Simulation summary

Q: What does DFT (PBEsol) give for HfTa2Nb2N5 [I4mm] (-0.75% biaxial strain in the (001) plane)?
A: The unit cell dimension a is 3.074 Å, the c is 22.40 Å, the volumetric mass density is 12.50 g/cm3, the average nearest-neighbor distance is 2.173 Å, the shortest N–neighbor distance in the first coordination shell is 2.142 Å and the distance from nitrogen to the furthest atom in its first coordination sphere is 2.389 Å.

Q: What does DFT (r2SCAN) give for sylvanite (AuAgTe4) (-0.75% uniaxial strain along [010])?
A: The ΔE vs. the undeformed cell is 0.148 meV atom⁻¹ and the σ_uniaxial (tensile > 0) is -0.201 GPa.

Task: estimate the CHGNet 0.3.0 (machine-learned potential) result for zinc-blende InP [F-43m] (+3% biaxial strain in the (001) plane) (remark: without LO-TO splitting).
Answer: ω_max(Γ) 208 cm^-1
Measurements on unstrained InP (zinc blende (B3), F-43m) find a highest zone-centre phonon of 306.9 cm⁻¹ (confocal micro-Raman).

Q: What does DFT (r2SCAN) give for HfWSi4 [Amm2] (remark: doubtful: it includes the strain energy of another functional's geometry)?
A: The ΔHf is -0.16 eV atom⁻¹.